formula & space group & case & observed & method & volume [Å³ per atom] \\
\hline
triclinic magnesium metagermanate (MgGeO3) & #2 & spin-paired calculation & MgGeO3 (C2/c): volume = 10.88 Å³/atom (293 K, diffraction) & r2SCAN meta-GGA & 12.6 \\
orthorhombic Ge5Sc2 & #65 & - & - & r2SCAN meta-GGA & 18.2 \\
BaRu2O5 & Cmmm & - & - & r2SCAN meta-GGA & 12.4 \\
Hf3Si5 & Cmcm & - & - & r2SCAN meta-GGA & 16.4 \\